Calculated properties

M06 gives ordered In0.25Ga0.25Al0.5P0.5Sb0.5 in P2 a theoretical direct band gap of 1.405 eV.
r2SCAN predicts that YZn3N3 in P63/mmc has a theoretical direct band gap of 0.943 eV.
LDA predicts that Sr2CdSe3 in Immm has a theoretical direct band gap of 1.445 eV.
HSE03+SOC predicts that ordered Ga0.4Al0.6P0.6As0.4 in R3m has a theoretical direct band gap of 1.940 eV.
When unstrained NaNbO3 (Pbcm) is measured, the smallest direct gap is 4.45 eV (295 K, spectroscopic ellipsometry). BLYP predicts that ilmenite NaNbO3 (-1% biaxial strain in the (0001) plane) has a theoretical direct band gap of 4.195 eV.
HSE06 predicts that Ag2CdSnSe4 in I-42m has a theoretical direct band gap of 0.698 eV.
In experiments on unstrained HfO2 (phase not stated), the smallest direct gap is 5.9 eV. DD-RSH-CAM gives HfO2 in Pca21 (+2% biaxial strain in the (100) plane, other dimensions held) a theoretical direct band gap of 7.318 eV.
HSE12 gives W2CrS4Se2 in P3m1 a theoretical direct band gap of 1.333 eV.
HSE06 predicts that GaAl5P6 in P-4m2 has a theoretical direct band gap of 2.285 eV.
HSE06 predicts that BaInP in P3m1 (on the lattice of SrInP) has a theoretical direct band gap of 0.673 eV.
In the lab, MgTe (F-43m) shows a band gap of 3.6 eV. HSE06 gives MgTe in P42/mnm a theoretical direct band gap of 3.278 eV.
HSE06 gives AgCuZnGeTe4 in I-4 (remark: doubtful) a theoretical direct band gap of 0.340 eV.
PBE0 gives RbGaH4 in F-43m (+1% biaxial strain in the (111) plane) a theoretical direct band gap of 6.823 eV.
evGW0@PBEsol gives Sr4HfPbO8 in P2/m (+6.75% shear strain between [001] and [010]) a theoretical direct band gap of 3.247 eV.
TASK gives SnGe5S2Te4 in Cm (-1% uniaxial strain along [100]) a theoretical direct band gap of 0.884 eV.
In experiments on Ga0.8In0.2As (alloy, F-43m), the band gap is 1.13 eV (film, 300 K, direct; epitaxial single crystal on (100) GaAs, n = 1e17-1e18 cm-3, electroreflectance). PBEsol predicts that InGa4As5 in R3m (remark: doubtful: the gap is so narrow that the bands may be crossed or inverted) has a theoretical direct band gap of 0.031 eV.
HSE06+D3 predicts that TeS2 in R-3m has a theoretical direct band gap of 1.106 eV.
r2SCAN gives ordered CsK1.5Na0.5H2F in C2 a theoretical direct band gap of 3.623 eV.
HSE06+D3(BJ) gives ordered AlI0.5Cl0.5Br2 in P1 a theoretical direct band gap of 4.296 eV, a mh* (harmonic average over directions) of 1.041 m_0, a Voigt–Reuss–Hill shear modulus of 11.52 GPa, an E_Hill of 29.14 GPa and a ν_VRH of 0.265.
In experiments on Mg0.5Zn0.5O (alloy, P63mc), the band gap is 4.5 eV (film). r²SCAN0 predicts that ordered Mg0.5Zn0.5O in Cmmm (+1.5% biaxial strain in the (001) plane) has a theoretical direct band gap of 4.799 eV.
MN12-SX gives ordered CaGe0.5Si0.5N2 in I-4 a theoretical direct band gap of 5.133 eV.
TASK gives ordered Ga0.5Al0.5BP2 in Amm2 (on the lattice of GaAlB2As4) a theoretical direct band gap of 1.572 eV.
r2SCAN gives Au2InBS4 in I-4 a theoretical direct band gap of 0.635 eV.
HSE06 gives ordered W0.75Mo0.25Se2 in P-6m2 a theoretical direct band gap of 1.629 eV.